Simulation summary

Formula; Space group; Case; Theory; Remark; Result; experiment
LaCo2Ge; R-3m; -; LDA; -; "lattice constant a 4.043 Å; lattice constant c 14.28 Å; density 8.117 g/cm³; mean distance to the nearest neighbour 2.447 Å; mean distance from Co to its 7 nearest neighbours 2.439 Å"; -
C (carbon); Fd-3m, #227; (111) slab, H-terminated 4.1 Å slab; PBEsol; -; "distance between the film's outermost nuclei other than H 2.522 Å; shortest distance between two atoms other than H 1.529 Å"; -
(11-20)-oriented ordered Hg0.5Zn0.5Se surface; P3m1, #156; 8.3 Å thick layer; PBEsol; -; "mean distance to the nearest neighbour 2.456 Å; distance between the film's outermost nuclei 6.962 Å; shortest distance between two atoms 2.379 Å"; -
(11-20)-oriented Al2AsBi surface; R3m, #160; 8.6 Å thick layer; r2SCAN; doubtful: it includes the strain energy of another functional's geometry; surface energy 0.52 J/m²; -
(11-20)-oriented CaMgGe2Si2 surface; R3m, #160; 3.8 Å thick layer; PET-OMat-S (machine-learned potential); -; surface energy 0.67 J/m²; -
(10-10)-oriented 4H-zinc sulfide surface; -; 6.7 Å thick layer; PBEsol+D3; -; electron affinity 3.96 eV; ZnS (zincblende, F-43m): electron affinity 3.9 eV
FeB-type TiSi; Pnma; (100) surface, 16.3 Å film; PBE; -; "mean distance to the nearest neighbour 2.472 Å; distance between the film's outermost nuclei 14.70 Å; shortest distance between two atoms 2.380 Å"; -
WMoS2Se2; P-6m2, #187; Te-on-Se substitution, 1 out of 8; r²SCAN+D3(BJ); -; "theoretical widest gap near the Fermi level 0.497 eV; theoretical gap between filled and empty levels 0.497 eV"; WMoS2Se2 (alloy, P63/mmc): optical gap 1.74 eV (nanostructure, UV-Vis absorbance)
AgScS2; R3m, #160; P-on-S substitution (6-fold site), 1 out of 14; PBE; -; "theoretical widest gap near the Fermi level 1.071 eV; theoretical gap between filled and empty levels 0.000 eV"; -
cobalt aluminate spinel; -; Ag-on-Co substitution, 1 out of 8; HSE06; -; "theoretical widest gap near the Fermi level 4.295 eV; theoretical gap between filled and empty levels 0.000 eV; net spin moment of the cell 2 μB; largest spin moment on one atom 2.618 μB"; CoAl2O4 (Fd-3m): band gap 3.9 eV (powder, nanostructure, diffuse reflectance)
BeZn; R-3m, #166; -; PBEsol; -; volume 10.9 Å³ per atom; -
HfNCl (hafnium nitride chloride); Pmmn, #59; -; optB88-vdW; doubtful; mean electron mass 0.54 electron masses; -